compound & space group & case & functional & remark & result & lab value \\
\hline
NaVWO$_{6}$ & No. 143 & metal: Na & r²SCAN & - & reduction limit against Na 2.77 V; capacity for Na of the first step of reduction 34 mAh/g; oxidation limit against Na 3.74 V; capacity for Na of the first step of oxidation 51 mAh/g & - \\
MoO(OH) & No. 4 & - & HSE & - & theoretical least direct gap 2.84 eV; density 6.07 g/cm³; energy above competing phases 29 meV/atom & - \\
mercury(II) bromide iodide (HgIBr) & No. 62 & - & r2SCAN+D4 & - & volume 37 Å³ per atom & - \\
ZnFeCrO4 & Imma & - & r2SCANh & - & magnetic moment 0.3 μB per atom & - \\
Al3BO6 & P31m & - & r²SCAN & - & formation energy -2.9 eV per atom & - \\
Sc5Pt2In4 & Pbam & - & r²SCAN & - & density 7.79 g/cm³; energy above competing phases -12 meV/atom; cohesive energy 4.64 eV/atom; states at Fermi level 0.47 per eV per atom & - \\
sodium peroxide (Na$_{2}$O$_{2}$) & No. 189 & - & r2SCAN+rVV10 & - & formation energy -1.2 eV per atom & formation enthalpy = -521 kJ/mol \\
ordered Rb$_{1.5}$Li$_{0.5}$S & No. 72 & - & HSE & - & theoretical band gap 3.0 eV & - \\
LiGdCuI$_{5}$ & No. 9 & - & r²SCAN & the magnetic order is undecided & magnetic moment 0.9 μB per atom & - \\
rutile-type zirconium dioxide & - & - & GGA-PBE & - & volume 13 Å³ per atom & ZrO2 (P21/c): volume = 11.72 Å³/atom (diffraction) \\
Hg$_{3}$Au$_{2}$S$_{4}$ & No. 2 & - & r2SCAN+rVV10 & - & density 8.01 g/cm³; cohesive energy 2.55 eV/atom & - \\
K$_{2}$Bi$_{2}$SnSe$_{6}$ & No. 162 & - & HSE & - & theoretical least direct gap 1.67 eV & - \\
BaAgBr$_{3}$ & No. 62 & - & HSEsol & - & volume 30 Å³ per atom & - \\
PbOs$_{2}$O$_{6}$ & No. 166 & - & r2SCAN linear response & - & magnon speed by linear response 150.0 km/s & - \\
SmZnSi & No. 194 & - & the free ion's multiplets & - & free f ion's effective moment at 300 K 1.6 μB & - \\
AgZn2AlTe4 & I-42m & - & r²SCAN & - & formation energy -0.5 eV per atom & - \\
CrIr$_{3}$ & No. 221 & NM calculation & GGA-PBE & - & volume 14 Å³ per atom & - \\
KCeO$_{2}$ & No. 166 & - & r²SCAN & - & formation energy -2.9 eV per atom & - \\
CsTlPb2F6 & Pmc21 & - & r2SCAN+rVV10 & - & formation energy -2.5 eV per atom & - \\
YScGe & P4/nmm & - & r²SCAN & - & volume 23 Å³ per atom & - \\
La2NiAu & P21/m & - & r²SCAN & - & volume 25 Å³ per atom & - \\
BeSO4 & Pc & - & GGA-PBE & - & magnetic moment 0.0 μB per atom & - \\
CsPSO$_{6}$ & No. 11 & - & r2SCAN+rVV10 & - & bulk modulus 42 GPa & - \\
barium zirconium sulfide (BaZrS$_{3}$) & No. 36 & - & r²SCAN & - & volume 26 Å³ per atom & - \\